Benchmark for Lu7Ni2Te2 (Imm2)

Volume: calculated: r²SCAN 24.34 Å³/atom; GGA-PBE 24.73 Å³/atom; r²SCAN+rVV10 23.97 Å³/atom; GGA-PBEsol 23.49 Å³/atom | expt.: 24.54 Å³/atom (diffraction)